Computed values

compound & space group & system & theory & remark & result & measured \\
\hline
Mg$_{2}$H$_{3}$F & No. 74 & - & PBEsol & - & hole effective mass m$_{h}$* harmonically averaged over directions 1.096 m_0; Voigt–Reuss–Hill shear modulus 36.16 GPa; Hill Young's modulus E$_{H}$ 90.44 GPa; frequency of the highest optical mode at Γ in the computed cell 1461 1/cm; excess enthalpy over a mechanical mixture of P42/mnm MgF$_{2}$ and P42/mnm MgH$_{2}$ 20.66 meV per atom; Poisson's ratio ν$_{H}$ in the Hill approximation 0.251 & - \\
β-Li$_{3}$Sb & - & - & PBE & - & hole effective mass m$_{h}$* harmonically averaged over directions 0.277 m_0 & - \\
ordered Mg$_{0.5}$Zn$_{0.5}$Se & No. 8 & - & PBE & - & hole effective mass m$_{h}$* harmonically averaged over directions 0.380 m_0; excess enthalpy over a mechanical mixture of P63mc ZnSe and P63mc MgSe 13.35 meV per atom & - \\
B3 ZnO & - & -1.2% uniaxial deformation along [110] & PBEsol & - & hole effective mass m$_{h}$* harmonically averaged over directions 0.342 m_0; Voigt–Reuss–Hill shear modulus 38.40 GPa; Hill Young's modulus E$_{H}$ 106.1 GPa; strain energy 0.750 meV per atom; axial stress under uniaxial loading (tensile positive) -1.273 GPa & unstrained ZnO (P63mc): shear modulus = 45.6 GPa (polycrystal, 298 K, density 5700 kg/m3, read from graph), Young's modulus = 127 GPa; unstrained ZnO (wurtzite, P63mc): hole mass = 0.59 m_e \\
ordered Cd$_{0.5}$Zn$_{0.5}$Se & No. 115 & - & LDA & - & hole effective mass m$_{h}$* harmonically averaged over directions 0.177 m_0 & - \\
rock-salt NaF & Fm-3m & -1% uniaxial strain along [110] & PBEsol & - & hole effective mass m$_{h}$* harmonically averaged over directions 2.333 m_0; strain energy 0.158 meV per atom; axial stress under uniaxial loading (tensile positive) -0.772 GPa & - \\
lithium oxide Li$_{2}$O & No. 225 & biaxially strained by +2% in the (001) plane & PBE & - & hole effective mass m$_{h}$* harmonically averaged over directions 1.323 m_0; strain energy 4.295 meV per atom; mean in-plane stress (negative in compression) 3.929 GPa & - \\
ordered In$_{0.5}$Sc$_{0.5}$N & No. 115 & - & PBE & - & hole effective mass m$_{h}$* harmonically averaged over directions 1.130 m_0 & - \\
hexagonal Na3Sb & P63/mmc & -1% biaxial strain in the (0001) plane & PBEsol & - & hole effective mass m$_{h}$* harmonically averaged over directions 0.194 m_0; strain energy 1.775 meV per atom; mean in-plane stress (negative in compression) -0.624 GPa & - \\
aluminum arsenide AlAs & - & biaxially strained by -1.6% in the (110) plane & r2SCAN & - & hole effective mass m$_{h}$* harmonically averaged over directions 0.274 m_0; strain energy 6.132 meV per atom; mean in-plane stress (negative in compression) -2.670 GPa & - \\
ordered Ga$_{0.75}$Al$_{0.25}$As & No. 121 & - & PBEsol+D3(BJ) & - & hole effective mass m$_{h}$* harmonically averaged over directions 0.135 m_0 & - \\
rutile MgF$_{2}$ & No. 136 & -2% uniaxial deformation along [001] & PBE & - & hole effective mass m$_{h}$* harmonically averaged over directions 3.053 m_0 & - \\
omeiite (OsAs2) & Pnnm & - & PBEsol & - & hole effective mass m$_{h}$* harmonically averaged over directions 1.176 m_0 & - \\
rock-salt RbF & Fm-3m & - & PBE & doubtful & hole effective mass m$_{h}$* harmonically averaged over directions 2.801 m_0 & - \\
AlB2N3 & I-4m2 & - & revPBE & doubtful & hole effective mass m$_{h}$* harmonically averaged over directions 0.785 m_0 & - \\
C & Fd-3m & +1% biaxial strain in the (001) plane & GLLB-SC & - & hole effective mass m$_{h}$* harmonically averaged over directions 0.333 m_0 & C (diamond, Fd-3m): hole mass = 1.1 m_e (single crystal, 1e+16 carriers per cm³, 300 K, type IIb, p-type, optical) \\
MgAl$_{2}$GeN$_{4}$ & No. 82 & at the lattice parameters of MgGa$_{2}$GeN$_{4}$ & vdW-DF-cx & doubtful & hole effective mass m$_{h}$* harmonically averaged over directions 1.572 m_0 & - \\
K$_{4}$H$_{3}$F & No. 221 & - & PBEsol & - & hole effective mass m$_{h}$* harmonically averaged over directions 1.114 m_0; Voigt–Reuss–Hill shear modulus 13.08 GPa; Hill Young's modulus E$_{H}$ 31.94 GPa; frequency of the highest optical mode at Γ in the computed cell 669.6 1/cm; excess enthalpy over a mechanical mixture of Fm$\bar{3}$m KF and Fm$\bar{3}$m KH 6.544 meV per atom; Poisson's ratio ν$_{H}$ in the Hill approximation 0.221 & - \\
rubidium tantalum oxide Rb$_{3}$TaO$_{8}$ & No. 121 & - & PBEsol & doubtful & hole effective mass m$_{h}$* harmonically averaged over directions 4.033 m_0 & - \\
BN & No. 216 & biaxially strained by +1% in the (110) plane & PBEsol & - & hole effective mass m$_{h}$* harmonically averaged over directions 0.519 m_0; strain energy 3.489 meV per atom; mean in-plane stress (negative in compression) 9.866 GPa & - \\
ordered Ga$_{0.25}$Al$_{0.75}$Sb$_{0.5}$As$_{0.5}$ & No. 115 & - & PBEsol & - & hole effective mass m$_{h}$* harmonically averaged over directions 0.152 m_0; Voigt–Reuss–Hill shear modulus 33.89 GPa; Hill Young's modulus E$_{H}$ 85.92 GPa; stiffness matrix element C11 114.5 GPa; stiffness matrix element C12 26.10 GPa & - \\
β-cristobalite-type GeO$_{2}$ & No. 122 & - & GLLB-SC & doubtful & hole effective mass m$_{h}$* harmonically averaged over directions 3.043 m_0 & - \\
c-BP & - & - & PBEsol & - & hole effective mass m$_{h}$* harmonically averaged over directions 0.277 m_0; Voigt–Reuss–Hill shear modulus 163.6 GPa; Hill Young's modulus E$_{H}$ 371.1 GPa; stiffness matrix element C11 346.0 GPa; stiffness matrix element C12 80.72 GPa & shear modulus = 136 GPa, Young's modulus = 362 GPa (polycrystal, nanoindentation), C11 = 315 GPa (cubic, single crystal, 298 K), C12 = 100 GPa (293 K) \\
scandium aluminum arsenide ScAlAs$_{2}$ & No. 115 & - & PBE & - & hole effective mass m$_{h}$* harmonically averaged over directions 0.892 m_0 & - \\